Simulation summary

When chalcopyrite MgSiP2 is calculated with DFT-HSE06, the computed electronic band gap is 2.01 eV. In experiments on MgSiP2 (I-42d), the band gap is 2.03 eV (chalcopyrite).
We ran DFT-HSE06 on InGa3N4 (P-43m) (-1% uniaxial strain along [110]) and found that its computed electronic band gap is 2.14 eV. Measurements on In0.25Ga0.75N (alloy, wurtzite, P63mc) find a band gap of 2.71 eV (film, spectroscopic ellipsometry).